DFT results

At the TASK level, HfSnO4 in Pmn21 shows a computed VBM–CBM gap of 2.50 eV.
At the DFT (r2SCAN) level, CaPdZnGe in R3m, #160 shows a computed VBM–CBM gap of 0.00 eV.
According to DFT (LDA), ordered Mo₀.₄W₀.₆N in P6̄m2, #187 (remark: doubtful: it includes the strain energy of another functional's geometry) has a ΔEf of -0.85 eV/atom.
According to DD-r²SCANH, Rb₂KTlI₄ in P2/m, #10 (-1.2% uniaxial strain along [100]) has a computed Eg (direct) of 5.596 eV.
According to hybrid DFT (HSE06), ZnMgPtSb in F4̄3m, #216 (on the lattice of LiMgPtSb) has a computed VBM–CBM gap of 0.00 eV.
According to DFT (r2SCAN), TiCu₂Al in Fm3̄m, #225 has an a-axis length of 5.980 Å, a density of 6.271 g/cm^3 and an avg. NN distance rNN of 2.590 Å. In experiments on it, a = 6.024 Å.
According to DFT (r2SCAN), Sc₂Pd₃In₂ in R3̄m, #166 has a ΔEf of -0.80 eV/atom.
At the CAM-B3LYP level, Li₂CaThTe₄ in P2/m, #10 shows a computed Eg (direct) of 4.332 eV, an isotropic shear modulus μ (Hill approximation) of 13.83 GPa, an E_VRH of 35.87 GPa, a Hill-averaged Poisson ratio of 0.297, a longitudinal sound velocity vl (polycrystalline) of 3.001 km/s and a transverse sound velocity vt of the polycrystalline aggregate of 1.612 km/s.
At the MACE-MPA-0 (machine-learned potential) level, Au₂HgPbTe₄ in I4̄2m, #121 (remark: without LO-TO splitting) shows a maximum zone-center phonon frequency (no LO-TO splitting) of 125 cm⁻¹.
According to DFT (r2SCAN), Mg2Cd3Te5 in I-4m2 (+0.8% uniaxial strain along [100]) (remark: without LO-TO splitting) has a maximum zone-center phonon frequency (no LO-TO splitting) of 276 cm⁻¹.
At the vdW-DF3-opt2 level, hexagonal close-packed Ti (-1.6% uniaxial strain along [1-100]) shows a D(E) averaged from about 0.2 eV below to about 0.2 eV above EF of 1.149 states/eV per atom, a ⟨vF⟩ of 2.667 10⁵ m/s, an E(ε) − E(0) of 2.114 meV/atom and a tension-positive uniaxial stress of -2.215 GPa.
At the HSE12s+SOC level, Y₆N₃S₂O in C2/m, #12 shows a computed VBM–CBM gap of 0.00 eV.
At the DFT (r2SCAN) level, SrRhSn in P4/nmm, #129 (+3% uniaxial strain along [110]) shows an average transverse strain of -0.915 %.
According to PBEsol+D3, BaOCl in C2/m, #12 has a computed VBM–CBM gap of 2.51 eV.
According to PET-OMat-S (machine-learned potential), YTiN₂ in R3̄m, #166 has an isotropic shear modulus μ (Hill approximation) of 134.3 GPa, an E_VRH of 328.3 GPa, an elastic tensor component C11 of 350.6 GPa, an elastic tensor component C12 of 106.0 GPa, an elastic tensor component C13 of 115.8 GPa and an elastic tensor component C33 of 398.7 GPa.
At the hybrid DFT (HSE06) level, Sc4GaN5 in Immm shows a computed Eg (direct) of 1.908 eV.
At the PET-OMAD-S (machine-learned potential) level, MgZn₃Se₃Te in P3m1, #156 (-0.5% biaxial strain in the (11-20) plane) (remark: without LO-TO splitting) shows a maximum zone-center phonon frequency (no LO-TO splitting) of 301 cm⁻¹.
According to MACE-MPA-0+D3(BJ) (machine-learned potential), chalcopyrite CdSnAs₂ (+1.6% biaxial strain in the (110) plane) has an E(ε) − E(0) of 3.333 meV/atom and a direction-averaged in-plane stress σip (positive for tension) of 1.179 GPa.
According to DFT (LDA), BaO₂ in Cmcm, #63 (-1.2% uniaxial strain along [010]) has an ε∞ (isotropic average) of 3.213 and a direction-averaged n(0) of 1.792. In experiments on unstrained BaO2 (I4/mmm), the refractive index is 1.775 (at 589 nm, middle principal value).
According to DFT (r2SCAN), Mg₃Hf₄Zr₂ in P1̄, #2 (at 4 GPa) has an a-axis length of 5.472 Å, a lattice parameter b of 5.473 Å, a lattice parameter c of 7.784 Å, a density of 8.196 g/cm^3, an avg. NN distance rNN of 3.054 Å and a d_min(Mg–first shell) of 3.148 Å.
According to DFT (r2SCAN), BaSr2MgTe4 in Cmmm has an average electron effective mass of 0.39 m0.
At the hybrid DFT (HSE06) level, Cs2TeCl4I2 in I4/mmm shows a computed VBM–CBM gap of 2.32 eV.
At the r²SCAN+D3(BJ) level, alpha-NSe (remark: without LO-TO splitting) shows a maximum zone-center phonon frequency (no LO-TO splitting) of 814 cm⁻¹.
According to DFT (r2SCAN), In2BSb3 in P3m1 has a density of 5.693 g/cm^3, an avg. NN distance rNN of 2.568 Å, an a-axis length of 4.339 Å, a lattice parameter c of 21.67 Å and a B-site bond length averaged over the 4 nearest neighbours of 2.512 Å.
According to mBEEF, PbHg₂ZnTe₄ in Pmm2, #25 (remark: doubtful: the gap is so narrow that the bands may be inverted) has an orientationally averaged effective hole mass (harmonic average) of 0.709 m0.
At the OFR2 level, La2NiGa in Amm2 shows a D(E) averaged from about 0.2 eV below to about 0.2 eV above EF of 1.018 states/eV per atom and a ⟨vF⟩ of 2.647 10⁵ m/s.
According to BEEF-vdW, BaAu₃Si in R3m, #160 has a V/N of 24.4 Å³ per atom.
At the BLYP level, Sr₂Sc₂O₅ in P4/mmm, #123 shows a V/N of 15.2 Å³ per atom.
At the hybrid DFT (HSE06) level, VSe₄ in P4/mcc, #124 shows a D(E) averaged from about 0.2 eV below to about 0.2 eV above EF of 0.195 states/eV per atom.
At the DFT-PBEsol level, Ti₂NiAu in P4mm, #99 (+2.4% biaxial strain in the (100) plane) shows a computed VBM–CBM gap of 0.00 eV.
At the DFT (r2SCAN) level, GeSiO4 in Cmmm (at 9 GPa) shows an a-axis length of 5.978 Å, a lattice parameter b of 6.037 Å, a lattice parameter c of 2.759 Å, a density of 5.495 g/cm^3, an avg. NN distance rNN of 1.785 Å and a d_min(Si–first shell) of 1.767 Å.
At the DFT (r2SCAN) level, SrCaNiGa in R3m, #160 shows a density of 3.600 g/cm^3, an avg. NN distance rNN of 2.775 Å, an a-axis length of 4.192 Å, a lattice parameter c of 23.29 Å and a Ni-site bond length averaged over the 3 nearest neighbours of 2.420 Å.